DFT results

| formula | space group | case | lab value | theory | remark | highest optical phonon frequency at Γ [cm⁻¹] |
|---|---|---|---|---|---|---|
| SnSi4Ge5 | I-4m2 | -3.6% biaxial strain in the (001) plane, other dimensions held | - | PBE | without LO-TO splitting | 415 |
| In2GaAlSe6 | P-6m2 | - | - | PBEsol | without LO-TO splitting | 353 |
| PbGe3 | P3m1 | - | - | PET-MAD-S 1.6 (machine-learned potential) | without LO-TO splitting | 264 |
| NaZn2Al2 | I4/mmm | - | - | LDA | without LO-TO splitting | 373 |
| L21 LuCu2In | - | - | - | PBEsol | without LO-TO splitting | 174 |
| Cs2CuYBr6 | Fm-3m | - | - | PBE+SOC | without LO-TO splitting | 175 |
| potassium bismuthate | R-3c | - | - | SevenNet-l3i5 (machine-learned potential) | without LO-TO splitting | 600 |
| Li2ZnO2 | P21/c | - | - | MACE-MPA-0 (machine-learned potential) | without LO-TO splitting | 617 |
| LaLi2In | Fm-3m | at 2 GPa | - | PET-OMat-S (machine-learned potential) | without LO-TO splitting | 324 |
| AuCo3In4 | P3m1 | - | - | MACE-MPA-0 (machine-learned potential) | without LO-TO splitting | 201 |
| TiTaRu2 | P4/mmm | +2% uniaxial strain along [001] | - | PET-OMat-S (machine-learned potential) | without LO-TO splitting | 268 |
| hcp Mg | P63/mmc | - | highest zone-centre phonon 7.23 THz, or 241 cm⁻¹ (hcp, 290 K, Γ3+ mode, from force-constant fit to measured phonon data) | PBE | without LO-TO splitting | 255 |
| K2PdCl4 | P4/mmm | +1.5% biaxial strain in the (001) plane, other dimensions held | unstrained K2PdCl4 (P4/mmm): highest zone-centre phonon 332 cm⁻¹ (powder, far-infrared spectrum) | r²SCAN | without LO-TO splitting | 320 |
| mercuric sulfate | F-43m | - | - | WC | without LO-TO splitting | 1087 |
| Mg2Cu4S3Te3 | P3m1 | - | - | PET-OMat-S (machine-learned potential) | without LO-TO splitting | 363 |
| Li3LaBi2 | P-3m1 | -2% biaxial strain in the (0001) plane | - | RPBE | without LO-TO splitting | 355 |
| HgCdSTe | P3m1 | - | - | LDA | without LO-TO splitting | 274 |
| zirconium(IV) sulfide | - | two-dimensional (2D) nanosheet, -0.75% uniaxial strain along a shortest lattice vector | - | WC | without LO-TO splitting | 344 |
| lithium iodide | Fm-3m | at 3 GPa | LiI (Fm-3m): highest zone-centre phonon 144 cm⁻¹ (film, far-infrared transmission) | PET-OMat-S (machine-learned potential) | without LO-TO splitting | 190 |
| PbCdSeTe | R3m | - | - | MACE-MPA-0 (machine-learned potential) | without LO-TO splitting | 118 |
| YSc3Ga2N6 | P3m1 | - | - | MACE-MPA-0 (machine-learned potential) | without LO-TO splitting | 618 |
| rhombohedral perovskite potassium niobium oxide | - | +0.5% uniaxial strain along [11-20] | unstrained KNbO3 (R3m): highest zone-centre phonon 600 cm⁻¹ (A1(TO) frequency) | PBE | without LO-TO splitting | 591 |
| tantalum diselenide | - | two-dimensional (2D) nanosheet | - | PET-OMat-S (machine-learned potential) | without LO-TO splitting | 249 |
| Ba2ZrPbO6 | P4/mmm | +1.2% biaxial strain in the (001) plane | - | PBEsol | without LO-TO splitting | 706 |
| SiGe | Ama2 | +1% uniaxial strain along [010] | Si0.5Ge0.5 (diamond-type random alloy, Fd-3m): highest zone-centre phonon 490 cm⁻¹ (film, 300 K, Raman scattering) | GFN1-xTB (tight binding) | without LO-TO splitting | 426 |
| RbLiTe2 | P63/mmc | - | - | MACE-MPA-0 (machine-learned potential) | without LO-TO splitting | 199 |
| Ru2B3 | P63/mmc | -1% biaxial strain in the (0001) plane | - | PBEsol | without LO-TO splitting | 736 |
| CsAgO | I4/mmm | +2% biaxial strain in the (001) plane | - | PBE | without LO-TO splitting | 455 |
| tungsten disulphide | - | two-dimensional (2D) nanosheet, +1% biaxial strain in its plane | - | PBE | without LO-TO splitting | 416 |
| InSn | P63/mmc | -0.5% biaxial strain in the (11-20) plane | - | PBE+D3(BJ) | without LO-TO splitting | 124 |
| Mo2S3Te | Ima2 | - | - | MACE-MPA-0 (machine-learned potential) | without LO-TO splitting | 361 |
| Sc5Y2N7 | R-3m | - | - | PET-OMat-S (machine-learned potential) | without LO-TO splitting | 612 |